Relaxed structures from a DFT study of Be on W's site in WSe2 (P63/mmc)

They can include metastable forms and reference structures, such as a clean host or a free molecule. Learned potentials proposed many of the starting structures, and made any amorphous part.

A periodic cell (BeSe36W17, charge -2), relaxed in r2SCAN+rVV10 with forces of up to 0.15 eV/Å left:
54
Lattice="9.9001 0 0 4.95 8.5737 0 0 0 13.1509" pbc="T T T"
Se 8.167 0.9 1.533
Se 11.528 6.685 1.507
Se 4.917 0.942 1.618
Se 6.546 3.854 1.576
Se 9.913 3.886 1.552
Se 8.262 6.703 1.625
Se 3.261 3.756 1.685
Se 5.003 6.739 1.688
Se 1.508 1.018 1.927
Be 9.27 2.238 2.983
W 6.555 1.94 3.223
W 8.222 4.756 3.226
W 4.923 4.78 3.289
W 11.56 4.908 3.267
W 13.088 7.513 3.258
W 9.958 7.594 3.289
W 3.367 1.858 3.376
W 6.723 7.58 3.389
Se 8.383 0.959 4.741
Se 9.954 3.66 4.748
Se 3.268 3.814 4.944
Se 6.605 3.816 4.916
Se 4.951 6.706 4.938
Se 5.065 0.932 4.976
Se 8.357 6.564 4.97
Se 11.55 6.682 5.034
Se 1.829 0.831 5.118
Se 3.312 1.898 8.178
Se 6.615 1.897 8.184
Se 9.91 1.898 8.18
Se 8.262 4.749 8.185
Se 4.96 4.756 8.185
Se 11.557 4.752 8.183
Se 6.611 7.611 8.178
Se 9.912 7.617 8.189
Se 13.212 7.618 8.184
W 1.669 0.949 9.84
W 4.966 0.956 9.849
W 3.314 3.806 9.849
W 6.615 3.807 9.849
W 4.967 6.667 9.848
W 8.264 6.664 9.846
W 11.57 6.663 9.848
W 8.268 0.952 9.851
W 9.917 3.806 9.851
Se 3.305 1.893 11.514
Se 6.612 1.897 11.516
Se 9.915 1.894 11.514
Se 4.958 4.755 11.511
Se 8.26 4.754 11.515
Se 11.56 4.753 11.513
Se 6.612 7.618 11.511
Se 9.91 7.613 11.507
Se 13.212 7.615 11.513

A periodic cell (BeSe36W17, charge -2), relaxed in r2SCAN+rVV10 with forces of up to 0.12 eV/Å left:
54
Lattice="9.9001 0 0 4.95 8.5737 0 0 0 13.1509" pbc="T T T"
Se 8.122 0.874 1.427
Se 4.926 0.931 1.588
Se 6.563 3.85 1.632
Se 4.968 6.627 1.637
Se 8.274 6.679 1.614
Se 11.511 6.664 1.571
Se 1.637 0.916 1.737
Se 9.87 3.817 1.731
Se 3.175 3.742 1.774
Be 9.669 1.774 2.608
W 6.558 1.916 3.225
W 13.168 7.566 3.227
W 4.904 4.74 3.315
W 8.174 4.838 3.313
W 6.642 7.509 3.318
W 9.93 7.632 3.312
W 3.404 1.772 3.39
W 11.482 4.936 3.379
Se 8.593 1.139 4.583
Se 6.589 3.793 4.94
Se 4.927 6.675 4.94
Se 1.736 0.899 4.981
Se 5.097 0.934 5.019
Se 3.23 3.779 4.963
Se 9.898 3.894 4.968
Se 8.289 6.68 5.03
Se 11.6 6.801 5.032
Se 3.302 1.903 8.183
Se 6.609 1.906 8.194
Se 9.903 1.907 8.186
Se 4.951 4.762 8.186
Se 8.253 4.761 8.187
Se 11.549 4.763 8.18
Se 6.601 7.623 8.188
Se 9.904 7.625 8.194
Se 13.207 7.628 8.192
W 3.305 3.816 9.85
W 1.66 0.958 9.85
W 4.96 0.962 9.854
W 8.264 0.961 9.86
W 6.606 3.817 9.854
W 9.91 3.818 9.853
W 4.96 6.672 9.854
W 8.256 6.672 9.852
W 11.562 6.671 9.851
Se 3.3 1.905 11.517
Se 6.605 1.909 11.522
Se 9.909 1.908 11.521
Se 4.947 4.761 11.517
Se 8.254 4.763 11.518
Se 11.552 4.763 11.518
Se 6.603 7.624 11.519
Se 9.904 7.62 11.514
Se 13.205 7.619 11.518

A periodic cell (BeSe36W17, charge -1, atomic moments summing to 0.9 μB), relaxed in r2SCAN+rVV10 with forces of up to 0.11 eV/Å left:
54
Lattice="9.9001 0 0 4.95 8.5737 0 0 0 13.1509" pbc="T T T"
Se 8.158 0.913 1.505
Se 9.892 3.89 1.53
Se 4.907 0.943 1.623
Se 6.536 3.85 1.563
Se 8.258 6.696 1.612
Se 11.533 6.675 1.568
Se 3.268 3.762 1.683
Se 4.992 6.731 1.681
Se 1.541 0.991 1.89
Be 9.262 2.251 2.917
W 6.566 1.951 3.22
W 8.196 4.755 3.225
W 4.939 4.772 3.292
W 11.552 4.842 3.275
W 9.931 7.599 3.292
W 13.131 7.571 3.262
W 3.357 1.851 3.388
W 6.731 7.591 3.375
Se 8.403 0.986 4.739
Se 9.929 3.66 4.756
Se 6.607 3.807 4.931
Se 4.953 6.708 4.94
Se 5.071 0.933 4.974
Se 3.279 3.819 4.96
Se 8.341 6.563 4.98
Se 11.556 6.672 4.983
Se 1.841 0.835 5.117
Se 3.314 1.898 8.187
Se 6.616 1.897 8.189
Se 9.911 1.898 8.187
Se 8.264 4.75 8.189
Se 4.959 4.757 8.188
Se 11.557 4.753 8.187
Se 6.612 7.61 8.188
Se 9.912 7.615 8.191
Se 13.211 7.618 8.188
W 1.667 0.948 9.848
W 4.965 0.953 9.853
W 8.268 0.951 9.856
W 3.314 3.805 9.851
W 6.614 3.808 9.851
W 9.916 3.805 9.856
W 4.966 6.666 9.852
W 8.264 6.662 9.851
W 11.568 6.663 9.851
Se 3.307 1.894 11.518
Se 6.61 1.9 11.516
Se 9.917 1.895 11.519
Se 4.957 4.757 11.514
Se 8.259 4.755 11.516
Se 11.564 4.755 11.515
Se 6.612 7.616 11.517
Se 9.911 7.613 11.512
Se 13.212 7.612 11.515

A periodic cell (BeSe36W17, charge -3, atomic moments summing to 0.9 μB), relaxed in r2SCAN+rVV10 with forces of up to 0.12 eV/Å left:
54
Lattice="9.9001 0 0 4.95 8.5737 0 0 0 13.1509" pbc="T T T"
Se 8.115 0.873 1.443
Se 4.918 0.932 1.576
Se 6.583 3.856 1.629
Se 4.985 6.651 1.65
Se 8.268 6.676 1.641
Se 11.51 6.656 1.555
Se 3.214 3.763 1.743
Se 9.879 3.791 1.746
Se 1.607 0.947 1.772
Be 9.633 1.77 2.683
W 6.529 1.915 3.221
W 13.143 7.543 3.225
W 4.923 4.75 3.311
W 8.205 4.817 3.328
W 6.656 7.551 3.345
W 9.939 7.631 3.306
W 3.401 1.803 3.371
W 11.504 4.918 3.358
Se 8.527 1.1 4.593
Se 6.592 3.793 4.941
Se 4.931 6.679 4.94
Se 1.736 0.905 5.003
Se 5.073 0.936 5.016
Se 3.248 3.79 4.956
Se 9.907 3.874 4.972
Se 8.303 6.677 5.008
Se 11.59 6.775 5.032
Se 3.303 1.904 8.177
Se 6.609 1.904 8.186
Se 9.903 1.908 8.181
Se 4.953 4.764 8.18
Se 8.253 4.76 8.178
Se 11.55 4.763 8.173
Se 6.603 7.622 8.178
Se 9.906 7.624 8.188
Se 13.206 7.628 8.186
W 1.662 0.956 9.844
W 3.304 3.818 9.848
W 9.91 3.82 9.848
W 8.256 6.671 9.847
W 11.563 6.667 9.849
W 4.961 0.964 9.851
W 8.261 0.963 9.857
W 6.608 3.814 9.85
W 4.962 6.673 9.851
Se 3.299 1.905 11.516
Se 6.605 1.908 11.523
Se 9.91 1.908 11.517
Se 4.95 4.763 11.516
Se 8.253 4.763 11.517
Se 11.552 4.762 11.519
Se 6.606 7.625 11.516
Se 9.905 7.619 11.512
Se 13.205 7.621 11.517

A periodic cell (BeSe76W37, charge -3, atomic moments summing to 0.8 μB), relaxed in r2SCAN+rVV10 with forces of up to 0.10 eV/Å left:
114
Lattice="-11.5501 -8.5737 0 -13.2001 5.7158 0 -6.6001 0 -13.1509" pbc="T T T"
Se -16.458 -7.604 -11.499
Se -24.753 -4.726 -11.527
Se -21.478 -4.709 -11.517
Se -18.185 -4.719 -11.467
Se -14.89 -4.742 -11.507
Se -26.37 -1.877 -11.537
Se -13.236 -1.869 -11.519
Se -9.943 -1.855 -11.532
Se -23.1 -1.85 -11.524
Se -19.829 -1.819 -11.547
Se -16.532 -1.837 -11.541
Se -24.776 0.997 -11.526
Se -21.477 1.031 -11.523
Se -18.173 1.016 -11.518
Se -14.867 0.991 -11.532
Se -11.597 0.989 -11.543
Se -8.262 1.021 -11.462
Se -16.483 3.834 -11.534
Se -19.81 3.896 -11.512
W -14.806 -6.676 -9.865
W -26.392 -3.778 -9.863
W -23.12 -3.757 -9.86
W -13.229 -3.78 -9.862
W -19.858 -3.673 -9.859
W -16.502 -3.697 -9.863
W -24.746 -0.908 -9.862
W -21.458 -0.873 -9.861
W -18.184 -0.897 -9.862
W -14.887 -0.901 -9.862
W -11.593 -0.899 -9.86
W -8.304 -0.947 -9.859
W -16.496 1.943 -9.862
W -13.227 1.936 -9.862
W -10.007 1.943 -9.857
W -23.142 1.963 -9.86
W -19.823 1.98 -9.863
W -18.102 4.786 -9.865
Be -18.991 -6.14 -9.83
Se -16.474 -7.596 -8.251
Se -21.481 -4.705 -8.2
Se -18.184 -4.713 -8.247
Se -14.889 -4.745 -8.219
Se -11.576 -4.72 -8.196
Se -26.373 -1.877 -8.189
Se -13.238 -1.869 -8.203
Se -9.944 -1.857 -8.187
Se -23.101 -1.848 -8.199
Se -19.828 -1.815 -8.175
Se -16.531 -1.836 -8.183
Se -6.605 -1.823 -8.211
Se -21.476 1.031 -8.2
Se -18.172 1.018 -8.207
Se -14.869 0.991 -8.192
Se -11.603 0.989 -8.176
Se -8.271 1.015 -8.238
Se -16.485 3.837 -8.192
Se -13.207 3.849 -8.197
Se -18.147 -6.67 -4.971
Se -14.849 -6.672 -4.97
Se -11.548 -6.669 -4.957
Se -23.101 -3.809 -4.96
Se -19.802 -3.812 -4.966
Se -16.5 -3.814 -4.969
Se -13.199 -3.814 -4.961
Se -9.901 -3.813 -4.96
Se -21.452 -0.954 -4.959
Se -18.151 -0.954 -4.963
Se -14.848 -0.954 -4.961
Se -11.55 -0.955 -4.963
Se -8.25 -0.952 -4.97
Se -4.947 -0.95 -4.971
Se -19.8 1.905 -4.964
Se -16.499 1.906 -4.963
Se -13.2 1.908 -4.96
Se -9.899 1.907 -4.967
Se -14.848 4.765 -4.961
W -13.201 -7.619 -3.294
W -21.451 -4.762 -3.296
W -18.148 -4.763 -3.303
W -14.849 -4.766 -3.299
W -11.549 -4.763 -3.292
W -8.249 -4.765 -3.296
W -23.097 -1.906 -3.29
W -19.801 -1.905 -3.297
W -16.499 -1.908 -3.3
W -13.198 -1.908 -3.295
W -9.897 -1.906 -3.298
W -6.597 -1.903 -3.302
W -18.148 0.954 -3.298
W -14.848 0.954 -3.297
W -11.547 0.953 -3.299
W -8.248 0.952 -3.304
W -4.945 0.953 -3.302
W -16.499 3.813 -3.299
W -13.198 3.813 -3.294
Se -14.85 -6.669 -1.629
Se -11.549 -6.669 -1.624
Se -23.098 -3.809 -1.623
Se -19.798 -3.812 -1.634
Se -16.5 -3.813 -1.635
Se -13.201 -3.814 -1.627
Se -9.899 -3.811 -1.628
Se -6.599 -3.809 -1.634
Se -21.449 -0.954 -1.624
Se -18.148 -0.954 -1.635
Se -14.851 -0.955 -1.634
Se -11.548 -0.953 -1.633
Se -8.247 -0.953 -1.636
Se -4.95 -0.952 -1.634
Se -16.499 1.907 -1.633
Se -13.198 1.905 -1.631
Se -9.897 1.903 -1.635
Se -6.599 1.905 -1.639
Se -14.851 4.766 -1.628

A periodic cell (BeSe36W17, charge -1, atomic moments summing to 0.9 μB), relaxed in r2SCAN+rVV10 with forces of up to 0.16 eV/Å left:
54
Lattice="9.9001 0 0 4.95 8.5737 0 0 0 13.1509" pbc="T T T"
Se 1.808 0.846 1.416
Se 5 0.937 1.605
Se 3.32 3.835 1.633
Se 4.938 6.629 1.63
Se 8.304 6.629 1.605
Se 11.537 6.683 1.604
Se 8.269 0.913 1.742
Se 9.94 3.816 1.73
Se 6.704 3.762 1.752
Be 10.146 1.767 2.571
W 3.346 1.915 3.22
W 6.62 7.563 3.211
W 4.961 4.74 3.32
W 11.605 4.857 3.324
W 13.142 7.515 3.328
W 9.891 7.631 3.306
W 6.511 1.82 3.391
W 8.291 4.868 3.392
Se 1.323 1.136 4.554
Se 3.291 3.777 4.947
Se 4.983 6.682 4.944
Se 4.827 0.94 4.998
Se 8.152 0.9 4.984
Se 6.641 3.799 4.995
Se 9.897 3.941 4.997
Se 11.521 6.682 5.035
Se 8.206 6.787 4.995
Se 3.285 1.905 8.193
Se 6.593 1.902 8.187
Se 9.892 1.906 8.191
Se 4.944 4.763 8.19
Se 8.245 4.764 8.187
Se 11.541 4.762 8.191
Se 6.588 7.63 8.193
Se 9.891 7.625 8.194
Se 13.193 7.623 8.19
W 1.647 0.961 9.862
W 4.95 0.962 9.853
W 8.249 0.959 9.854
W 3.3 3.817 9.853
W 6.602 3.814 9.851
W 9.899 3.817 9.854
W 4.949 6.673 9.853
W 8.247 6.672 9.852
W 11.552 6.673 9.853
Se 3.296 1.911 11.517
Se 6.594 1.905 11.518
Se 9.888 1.908 11.522
Se 4.947 4.761 11.516
Se 8.242 4.761 11.516
Se 11.543 4.764 11.518
Se 6.591 7.616 11.515
Se 9.893 7.622 11.514
Se 13.192 7.622 11.518

A periodic cell (BeSe36W17, charge +2), relaxed in HSE06:
54
Lattice="9.9001 0 0 4.95 8.5737 0 0 0 13.1509" pbc="T T T"
Se 8.046 0.823 1.413
Se 8.283 6.66 1.644
Se 1.66 0.873 1.722
Se 4.889 0.931 1.657
Se 6.612 3.836 1.688
Se 4.972 6.643 1.668
Se 11.486 6.607 1.659
Se 3.218 3.768 1.794
Se 9.851 3.807 1.796
Be 9.665 1.698 2.514
W 13.161 7.582 3.235
W 6.564 1.89 3.255
W 4.946 4.753 3.346
W 3.35 1.824 3.421
W 11.512 4.842 3.441
W 8.203 4.891 3.409
W 6.677 7.516 3.356
W 9.903 7.627 3.35
Se 8.558 1.128 4.569
Se 1.714 0.917 4.97
Se 5.061 0.951 5.007
Se 3.287 3.804 5.019
Se 6.622 3.771 4.977
Se 4.929 6.707 4.954
Se 11.601 6.782 5.014
Se 9.875 3.968 5.053
Se 8.276 6.728 5.1
Se 3.301 1.901 8.178
Se 6.609 1.9 8.182
Se 9.902 1.904 8.184
Se 4.953 4.766 8.178
Se 8.26 4.764 8.178
Se 11.546 4.762 8.177
Se 6.604 7.627 8.179
Se 9.904 7.625 8.186
Se 13.205 7.63 8.179
W 1.659 0.96 9.827
W 4.959 0.964 9.824
W 8.263 0.96 9.831
W 3.307 3.816 9.816
W 6.613 3.82 9.815
W 9.91 3.819 9.824
W 4.962 6.679 9.819
W 8.258 6.675 9.82
W 11.562 6.675 9.818
Se 3.301 1.91 11.474
Se 6.601 1.916 11.469
Se 9.905 1.91 11.479
Se 4.952 4.765 11.465
Se 8.251 4.767 11.472
Se 11.556 4.766 11.47
Se 6.604 7.622 11.473
Se 9.904 7.622 11.469
Se 13.204 7.616 11.469

A periodic cell (BeSe36W17, charge +1, net moment 1 μB), relaxed in HSE06:
54
Lattice="9.9001 0 0 4.95 8.5737 0 0 0 13.1509" pbc="T T T"
Se 8.053 0.829 1.395
Se 4.88 0.933 1.646
Se 4.973 6.636 1.649
Se 11.492 6.615 1.645
Se 8.272 6.68 1.617
Se 1.636 0.888 1.74
Se 6.601 3.837 1.66
Se 3.211 3.76 1.782
Se 9.843 3.828 1.754
Be 9.644 1.75 2.512
W 6.569 1.895 3.223
W 13.18 7.584 3.216
W 4.942 4.749 3.33
W 6.671 7.504 3.346
W 9.898 7.623 3.33
W 3.343 1.82 3.415
W 11.502 4.841 3.418
W 8.199 4.898 3.363
Se 8.587 1.14 4.532
Se 6.63 3.77 4.949
Se 4.929 6.698 4.946
Se 1.74 0.881 4.988
Se 5.07 0.947 4.984
Se 3.281 3.8 5.005
Se 9.878 3.959 5.013
Se 11.604 6.78 4.986
Se 8.284 6.708 5.081
Se 3.302 1.902 8.192
Se 6.61 1.902 8.196
Se 9.903 1.905 8.198
Se 4.953 4.763 8.192
Se 8.258 4.763 8.194
Se 11.549 4.763 8.191
Se 6.604 7.626 8.196
Se 9.906 7.625 8.198
Se 13.206 7.629 8.196
W 1.659 0.96 9.846
W 4.959 0.963 9.842
W 3.308 3.815 9.838
W 6.61 3.818 9.838
W 9.91 3.817 9.844
W 4.961 6.674 9.84
W 8.259 6.675 9.841
W 11.562 6.673 9.84
W 8.262 0.96 9.851
Se 3.303 1.909 11.494
Se 6.6 1.914 11.49
Se 9.906 1.909 11.499
Se 4.951 4.762 11.488
Se 8.252 4.766 11.491
Se 11.556 4.764 11.492
Se 6.604 7.621 11.493
Se 9.906 7.622 11.489
Se 13.206 7.615 11.49

A periodic cell (BeSe36W17, charge -1, net moment 1 μB), relaxed in HSE06:
54
Lattice="9.9001 0 0 4.95 8.5737 0 0 0 13.1509" pbc="T T T"
Se 8.105 0.864 1.419
Se 4.909 0.937 1.628
Se 6.567 3.845 1.643
Se 4.965 6.619 1.64
Se 11.511 6.643 1.623
Se 8.268 6.679 1.624
Se 1.64 0.899 1.736
Se 9.854 3.829 1.736
Se 3.184 3.747 1.779
Be 9.675 1.774 2.559
W 6.573 1.925 3.221
W 13.203 7.578 3.218
W 4.914 4.739 3.321
W 8.179 4.854 3.325
W 6.643 7.508 3.324
W 9.912 7.628 3.315
W 3.365 1.792 3.397
W 11.483 4.88 3.396
Se 8.6 1.149 4.54
Se 6.598 3.783 4.935
Se 4.925 6.676 4.935
Se 1.749 0.874 4.971
Se 5.085 0.943 4.98
Se 3.248 3.784 4.979
Se 9.885 3.938 4.974
Se 8.281 6.686 5.029
Se 11.608 6.793 4.983
Se 3.303 1.903 8.199
Se 6.61 1.905 8.205
Se 9.902 1.906 8.204
Se 4.951 4.763 8.201
Se 8.255 4.762 8.203
Se 11.55 4.765 8.198
Se 6.603 7.624 8.203
Se 9.906 7.625 8.206
Se 13.206 7.629 8.205
W 1.659 0.959 9.854
W 4.959 0.962 9.854
W 8.262 0.96 9.862
W 3.305 3.814 9.85
W 6.608 3.817 9.853
W 9.909 3.817 9.854
W 4.96 6.673 9.852
W 8.258 6.674 9.853
W 11.562 6.672 9.853
Se 3.302 1.906 11.506
Se 6.601 1.911 11.506
Se 9.908 1.908 11.511
Se 4.949 4.761 11.503
Se 8.253 4.764 11.505
Se 11.554 4.763 11.505
Se 6.603 7.622 11.506
Se 9.906 7.622 11.502
Se 13.206 7.617 11.505

A periodic cell (BeSe36W17, charge -2), relaxed in HSE06:
54
Lattice="9.9001 0 0 4.95 8.5737 0 0 0 13.1509" pbc="T T T"
Se 8.281 6.689 1.542
Se 4.924 0.943 1.622
Se 3.332 3.832 1.625
Se 11.525 6.653 1.624
Se 1.646 0.936 1.689
Se 8.22 0.933 1.703
Se 6.64 3.79 1.665
Se 9.883 3.816 1.691
Se 4.951 6.712 1.665
W 3.348 1.937 3.284
W 6.53 1.855 3.294
Be 10.629 2.33 3.262
W 4.973 4.775 3.288
W 11.598 4.788 3.285
W 8.219 4.908 3.286
W 6.709 7.518 3.286
W 9.856 7.597 3.288
W 13.121 7.583 3.293
Se 1.636 0.937 4.869
Se 8.201 0.922 4.903
Se 3.329 3.83 4.946
Se 6.64 3.793 4.913
Se 9.881 3.804 4.87
Se 4.953 6.71 4.913
Se 4.916 0.941 4.955
Se 11.521 6.647 4.953
Se 8.281 6.687 5.031
Se 3.296 1.905 8.207
Se 6.601 1.901 8.204
Se 9.897 1.904 8.207
Se 4.95 4.763 8.212
Se 8.251 4.76 8.209
Se 11.548 4.76 8.207
Se 6.597 7.623 8.209
Se 9.9 7.623 8.215
Se 13.197 7.624 8.203
W 1.653 0.957 9.863
W 4.954 0.963 9.863
W 8.251 0.954 9.862
W 3.301 3.812 9.863
W 6.606 3.809 9.863
W 9.904 3.814 9.863
W 4.951 6.677 9.863
W 8.25 6.67 9.863
W 11.559 6.669 9.862
Se 3.296 1.904 11.519
Se 6.602 1.9 11.522
Se 9.897 1.903 11.518
Se 4.95 4.762 11.513
Se 8.25 4.759 11.516
Se 11.549 4.76 11.518
Se 6.598 7.623 11.517
Se 9.902 7.62 11.511
Se 13.197 7.624 11.521

A periodic cell (BeSe36W17, charge -3, net moment 1 μB), relaxed in HSE06 with forces of up to 0.10 eV/Å left:
54
Lattice="9.9001 0 0 4.95 8.5737 0 0 0 13.1509" pbc="T T T"
Se 11.529 6.684 1.531
Se 4.921 0.941 1.619
Se 8.186 0.907 1.561
Se 6.566 3.842 1.595
Se 9.912 3.877 1.576
Se 8.252 6.708 1.643
Se 3.274 3.759 1.69
Se 4.999 6.709 1.692
Se 1.494 1.034 1.944
Be 9.286 2.243 3.019
W 6.55 1.924 3.235
W 8.229 4.766 3.238
W 4.943 4.761 3.289
W 11.56 4.889 3.264
W 13.098 7.522 3.256
W 9.951 7.602 3.289
W 3.373 1.85 3.369
W 6.697 7.588 3.381
Se 8.379 0.964 4.739
Se 9.945 3.685 4.761
Se 3.274 3.815 4.928
Se 6.615 3.812 4.913
Se 4.945 6.68 4.928
Se 5.053 0.929 4.974
Se 8.339 6.586 4.953
Se 11.551 6.679 5.01
Se 1.808 0.85 5.098
Se 3.312 1.898 8.183
Se 6.616 1.897 8.188
Se 9.911 1.899 8.185
Se 4.961 4.756 8.189
Se 8.263 4.751 8.189
Se 11.558 4.753 8.186
Se 6.611 7.612 8.182
Se 9.912 7.616 8.193
Se 13.212 7.619 8.188
W 1.668 0.947 9.837
W 4.966 0.955 9.845
W 8.267 0.952 9.847
W 3.313 3.805 9.845
W 6.615 3.805 9.845
W 9.916 3.807 9.848
W 4.967 6.667 9.845
W 8.261 6.664 9.843
W 11.569 6.662 9.844
Se 3.305 1.894 11.503
Se 6.614 1.897 11.504
Se 9.917 1.895 11.502
Se 4.959 4.755 11.5
Se 8.259 4.755 11.502
Se 11.562 4.754 11.501
Se 6.612 7.619 11.501
Se 9.911 7.613 11.495
Se 13.213 7.616 11.501

A periodic cell (BeSe36W17, charge -4), relaxed in HSE06:
54
Lattice="9.9001 0 0 4.95 8.5737 0 0 0 13.1509" pbc="T T T"
Se 4.915 0.942 1.604
Se 8.202 0.915 1.573
Se 6.585 3.83 1.606
Se 9.915 3.882 1.582
Se 11.541 6.693 1.558
Se 3.284 3.76 1.685
Se 5 6.674 1.672
Se 8.238 6.721 1.652
Se 1.468 1.046 1.96
Be 9.293 2.255 3.034
W 6.539 1.901 3.239
W 8.249 4.786 3.244
W 4.952 4.748 3.291
W 11.562 4.87 3.265
W 13.153 7.521 3.261
W 9.936 7.62 3.29
W 3.372 1.841 3.362
W 6.645 7.576 3.376
Se 8.387 0.975 4.741
Se 9.943 3.706 4.775
Se 3.279 3.807 4.926
Se 6.631 3.804 4.906
Se 4.943 6.646 4.947
Se 8.318 6.612 4.948
Se 5.04 0.932 4.986
Se 11.561 6.687 4.987
Se 1.783 0.86 5.091
Se 3.309 1.896 8.175
Se 6.616 1.893 8.181
Se 9.913 1.901 8.184
Se 4.962 4.754 8.183
Se 8.26 4.752 8.185
Se 11.558 4.754 8.181
Se 6.609 7.61 8.173
Se 9.911 7.615 8.189
Se 13.211 7.621 8.182
W 1.672 0.94 9.834
W 4.966 0.958 9.842
W 8.265 0.953 9.845
W 3.313 3.804 9.842
W 6.616 3.798 9.843
W 9.915 3.814 9.847
W 4.968 6.669 9.843
W 8.256 6.665 9.842
W 11.571 6.66 9.842
Se 3.306 1.895 11.503
Se 6.613 1.893 11.509
Se 9.919 1.897 11.5
Se 4.961 4.754 11.499
Se 8.255 4.757 11.502
Se 11.563 4.755 11.501
Se 6.61 7.618 11.505
Se 9.913 7.615 11.495
Se 13.212 7.618 11.5

A periodic cell (BeSe36W17, charge -2, net moment 2 μB), relaxed in HSE06:
54
Lattice="9.9001 0 0 4.95 8.5737 0 0 0 13.1509" pbc="T T T"
Se 4.943 0.943 1.612
Se 3.323 3.824 1.63
Se 8.274 6.686 1.6
Se 11.532 6.665 1.613
Se 8.23 0.936 1.688
Se 1.632 0.959 1.673
Se 6.633 3.79 1.671
Se 9.896 3.796 1.674
Se 4.95 6.698 1.664
W 6.536 1.844 3.302
W 3.351 1.917 3.283
Be 10.629 2.331 3.259
W 4.956 4.763 3.288
W 8.261 4.841 3.286
W 11.587 4.799 3.284
W 6.666 7.588 3.284
W 9.894 7.619 3.288
W 13.12 7.594 3.29
Se 8.2 0.927 4.932
Se 1.61 0.963 4.876
Se 3.318 3.822 4.94
Se 6.632 3.8 4.914
Se 9.895 3.781 4.881
Se 4.952 6.7 4.91
Se 4.923 0.939 4.968
Se 8.272 6.684 4.973
Se 11.531 6.66 4.964
Se 3.296 1.905 8.208
Se 6.601 1.901 8.204
Se 9.897 1.904 8.207
Se 4.95 4.764 8.212
Se 8.251 4.761 8.208
Se 11.547 4.76 8.208
Se 6.597 7.622 8.209
Se 9.899 7.622 8.214
Se 13.198 7.624 8.204
W 1.653 0.956 9.863
W 4.955 0.962 9.863
W 8.251 0.955 9.862
W 3.302 3.813 9.863
W 6.606 3.809 9.862
W 9.903 3.814 9.863
W 4.951 6.676 9.863
W 8.25 6.67 9.863
W 11.559 6.67 9.862
Se 3.296 1.904 11.518
Se 6.603 1.901 11.521
Se 9.897 1.903 11.518
Se 4.951 4.762 11.514
Se 8.249 4.76 11.517
Se 11.549 4.76 11.517
Se 6.598 7.623 11.517
Se 9.9 7.62 11.511
Se 13.198 7.624 11.521

A periodic cell (BeSe36W17, net moment 2 μB), relaxed in HSE06:
54
Lattice="9.9001 0 0 4.95 8.5737 0 0 0 13.1509" pbc="T T T"
Se 8.079 0.848 1.406
Se 4.896 0.936 1.644
Se 11.505 6.632 1.639
Se 1.632 0.905 1.732
Se 6.579 3.844 1.653
Se 9.858 3.816 1.738
Se 4.967 6.627 1.651
Se 8.265 6.675 1.654
Se 3.198 3.755 1.776
Be 9.651 1.755 2.549
W 6.575 1.909 3.226
W 13.188 7.588 3.225
W 4.918 4.74 3.329
W 8.215 4.834 3.345
W 6.641 7.549 3.339
W 9.919 7.63 3.328
W 3.345 1.813 3.407
W 11.494 4.852 3.408
Se 8.606 1.153 4.547
Se 6.605 3.78 4.945
Se 4.927 6.682 4.942
Se 1.734 0.89 4.985
Se 5.079 0.947 4.983
Se 3.266 3.793 5.002
Se 9.888 3.93 4.997
Se 8.277 6.69 5.029
Se 11.608 6.785 4.99
Se 3.303 1.903 8.191
Se 6.61 1.904 8.196
Se 9.903 1.906 8.197
Se 4.953 4.764 8.193
Se 8.257 4.763 8.194
Se 11.55 4.765 8.191
Se 6.604 7.625 8.195
Se 9.906 7.624 8.197
Se 13.206 7.629 8.196
W 1.659 0.959 9.847
W 4.959 0.962 9.845
W 3.306 3.815 9.841
W 6.609 3.818 9.842
W 9.909 3.817 9.846
W 4.96 6.673 9.843
W 8.258 6.674 9.844
W 11.562 6.673 9.844
W 8.261 0.96 9.853
Se 3.303 1.908 11.497
Se 6.6 1.913 11.495
Se 9.908 1.909 11.502
Se 4.951 4.762 11.493
Se 8.253 4.765 11.496
Se 11.555 4.764 11.496
Se 6.605 7.621 11.497
Se 9.905 7.622 11.493
Se 13.206 7.616 11.494

A periodic cell (BeSe36W17), relaxed in HSE06:
54
Lattice="9.9001 0 0 4.95 8.5737 0 0 0 13.1509" pbc="T T T"
Se 8.084 0.851 1.407
Se 4.893 0.934 1.636
Se 6.581 3.842 1.645
Se 4.968 6.626 1.64
Se 11.503 6.63 1.637
Se 8.272 6.684 1.603
Se 1.638 0.889 1.739
Se 9.842 3.835 1.742
Se 3.191 3.749 1.781
Be 9.657 1.764 2.539
W 6.572 1.912 3.216
W 13.198 7.585 3.214
W 4.927 4.744 3.323
W 8.177 4.887 3.335
W 6.664 7.492 3.331
W 9.902 7.624 3.32
W 3.352 1.803 3.406
W 11.489 4.858 3.408
Se 8.598 1.149 4.529
Se 6.614 3.778 4.941
Se 4.929 6.687 4.941
Se 1.753 0.867 4.982
Se 5.08 0.943 4.977
Se 3.262 3.789 4.992
Se 9.878 3.958 4.994
Se 11.607 6.788 4.976
Se 8.288 6.696 5.063
Se 3.303 1.903 8.197
Se 6.61 1.904 8.202
Se 9.903 1.906 8.202
Se 4.952 4.763 8.198
Se 8.256 4.763 8.201
Se 11.551 4.765 8.196
Se 6.603 7.625 8.202
Se 9.907 7.625 8.204
Se 13.206 7.629 8.202
W 4.958 0.962 9.85
W 3.306 3.814 9.847
W 6.608 3.818 9.848
W 4.96 6.673 9.848
W 8.258 6.674 9.85
W 11.562 6.672 9.85
W 1.659 0.959 9.852
W 8.262 0.96 9.858
W 9.909 3.817 9.852
Se 3.303 1.908 11.503
Se 6.6 1.912 11.5
Se 9.908 1.909 11.508
Se 4.95 4.761 11.499
Se 8.253 4.764 11.501
Se 11.555 4.763 11.502
Se 6.604 7.621 11.502
Se 9.906 7.622 11.498
Se 13.207 7.615 11.499
